First-principles data

compound & symmetry & expt. & functional & V/N [A^3/atom] \\
\hline
monoclinic Hf4Se5S3 & Pm & - & r2SCAN+D3(BJ) & 24.5 \\
tetragonal BaTeS2 & P4mm & - & DFT-PBEsol & 27.3 \\
α-TeO2 & - & volume = 14.70 Å³/atom (diffraction) & MACE-MPA-0 (machine-learned potential) & 16.1 \\
HfNb2Zr3GeSi2 & Amm2 & - & PET-MAD-S 1.6 (machine-learned potential) & 18.7 \\
tetragonal RuPtNi2 & I-4m2 & - & MACE-MPA-0 (machine-learned potential) & 13.0 \\
Mg3SeS2 & Pm & - & DFT-PBEsol & 23.7 \\
triclinic Zr8ZnCd3O2 & P1 & - & HSE12s & 19.0 \\
monoclinic HfTiPd4O12 & C2/m & - & SG4 & 10.6 \\
tetragonal Zr2TiCu & P4/mmm & - & PET-MAD-S 1.6 (machine-learned potential) & 18.9 \\
orthorhombic CoIr2Cu3Al3 & Fmm2 & - & DFT-PBEsol & 12.5 \\
WC-type VN & - & VN (Fm-3m): volume = 8.77 Å³/atom (diffraction) & DFT-PBEsol & 8.4 \\
hexagonal ScPtZn & P-62m & - & PET-OMAD-S (machine-learned potential) & 16.8 \\
rhombohedral Pd2SnPbF12 & R-3m & - & DFT-PBEsol & 13.1 \\
monoclinic Ta7NbC4 & Pm & - & DFT-PBEsol & 13.6 \\
NaCl-type CeO & - & - & SCAN+rVV10 & 15.0 \\
monoclinic Sc4Ga2Ge3O15 & Cc & - & DFT-PBEsol & 12.1 \\
monoclinic Cd6S2SeTe3 & Cm & - & PET-OMat-S (machine-learned potential) & 31.6 \\
orthorhombic Hf2VMo3Si3 & Amm2 & - & MACE-MPA-0 (machine-learned potential) & 15.6 \\
tetragonal Co2PdSi2 & P4/mbm & - & DFT-PBEsol & 11.5 \\
Ca5MgTeS5 & Cm & - & DFT-PBEsol & 23.0 \\
monoclinic Li3LaAgAu3 & Cm & - & DFT-PBEsol & 18.4 \\
rhombohedral Na2TeI6 & R-3 & - & r2SCAN+D3(BJ) & 38.5 \\
RaF2 & Fm-3m & volume = 21.52 Å³/atom (diffraction) & r2SCAN+D4+SOC & 21.6 \\
ReTe2 & P-1 & - & rVV10 & 26.8 \\
rhombohedral Sn3Se4 & R-3m & - & rVV10 & 28.0 \\
tetragonal W3Si4 & I4/mmm & - & DFT (r2SCAN) & 13.7 \\
monoclinic Ir2Rh3Pt2 & C2/m & - & PET-OMAD-S (machine-learned potential) & 14.0 \\
orthorhombic Rh3Ni5 & Cmmm & - & DFT-PBEsol & 11.6 \\
Sr2PdLiAs2 & Amm2 & - & DFT (r2SCAN) & 23.6 \\
hexagonal ZrPtZn & P-62m & - & PET-OMAD-S (machine-learned potential) & 17.0 \\
monoclinic MgZnSiO4 & Cm & - & rigid-ion Morse (force field) & 11.2 \\
cubic BaPdSi & P213 & - & DFT (r2SCAN) & 25.1 \\